Calculated properties

PBE gives Sc2Pt3Si2 [Pbam, #55] (+1.5% equibiaxial strain in (010)) a longest Pt bond length in the first coordination shell of 2.552 Å and a strain perpendicular to the (010) plane of -0.994 %.
r2SCAN+rVV10 predicts that Zr5C2N3 [C2/m, #12] (uniaxial [100] strain of -0.75%) has a density of states within about 0.2 eV of the Fermi energy of 0.264 states/eV per atom.
r2SCAN predicts that Hf2Ti3N5 [Immm, #71] (ε_biax = +1.6% in the (001) plane, all other strains zero) has a density of states within about 0.2 eV of the Fermi energy of 0.397 states/eV per atom, a total energy per atom referenced to zero strain of 10.48 meV per atom and a ⟨σ_∥⟩ (tension positive) of 9.885 GPa.
PBEsol gives Pt5AgCu3Al3 [P2/m, #10] a volume of 13.8 Å³ per atom.
EAM (force field) gives TiWCo4 [F-43m, #216] (uniaxial [110] strain of -1%) a volume of 12.9 Å³ per atom.
r2SCAN predicts that TaVSi2 [R-3m, #166] (remark: doubtful: it includes the strain energy of another functional's geometry) has a ΔH_f of -0.01 eV/atom.
PET-OMat-S (machine-learned potential) predicts that MgCoO2 [Pmn2_1, #31] (remark: without LO-TO splitting) has a top zone-centre optical mode of 523 cm-1.
PBE+SOC predicts that a 2D sheet of InGaS2 has a CBM effective mass of 0.22 m₀.
GW (G₀W₀@PBE) gives wurtzite BN (uniaxial [0001] strain of -3%) a theoretical lowest direct band-gap energy E_dir of 10.34 eV. Measurements on BN (hexagonal layered, P63/mmc) find a smallest direct gap of 6.36 eV (film, 300 K, photocurrent excitation spectroscopy).
PBEsol gives Sn2SiGeO8 [Immm, #71] (+2% equibiaxial strain in (001)) a CBM effective mass of 0.15 m₀.
MACE-MPA-0 (machine-learned potential) gives FeMn [Pm-3m] a volume of 11.1 Å³ per atom.
r2SCAN gives Hf3ZrCN3 [R3m] (-0.5% uniaxial strain along [0001]) a density of states within about 0.2 eV of the Fermi energy of 0.279 states/eV per atom.
optB88-vdW predicts that HfZr3O8 [Pmm2, #25] (+1% equibiaxial strain in (010)) has a theoretical VBM–CBM gap of 4.16 eV.
PBEsol predicts that PtCuAl2 [P2/m] has an avg. NN distance at the Pt site (12 neighbors) of 2.706 Å.
PBEsol predicts that cubic perovskite MgTiO3 (remark: doubtful) has a hole effective mass m_h* harmonically averaged over directions of 1.397 m₀.
SevenNet-l3i5 (machine-learned potential) predicts that CoPt3Cu3 [Imm2] (remark: without LO-TO splitting) has a top zone-centre optical mode of 240 cm-1.
SevenNet-0 (machine-learned potential) predicts that KLaRu2O6 [P4/mmm] (+2.4% uniaxial strain along [001], other dimensions held) has a total energy per atom referenced to zero strain of 5.315 meV per atom and a stress along the uniaxial loading direction (positive for tension) of 5.474 GPa.
PBE gives TiSiO4 [P2_1/c, #14] a theoretical lowest direct band-gap energy E_dir of 1.513 eV.
r2SCANh predicts that Sc2InGaO6 [P-3m1, #164] (uniaxial [0001] strain of -1.5%) has a theoretical VBM–CBM gap of 3.33 eV.
GW (G₀W₀@PBE) gives HfSSe [P3m1, #156] a theoretical lowest direct band-gap energy E_dir of 2.428 eV.
GFN1-xTB (tight binding) predicts that NaCl-type InAs has a volume of 19.5 Å³ per atom. Experiment gives InAs (F-43m) a volume of 27.79 Å³/atom (diffraction).
PBE gives fluorite CeO2 a total (electronic + ionic) dielectric constant of 31.8. Experimentally, it has a static permittivity of 26 (bulk).
PBE gives Mg3Zn3W2N8 [Pm] (+3% biaxial strain in the (001) plane, other dimensions held) a CBM effective mass of 1.07 m₀.
r2SCAN predicts that ScFe6Ge6 [P6/mmm, #191] (without spin polarization) has a relative energy vs. the run started from ferromagnetic order of 616.4 meV per Fe atom.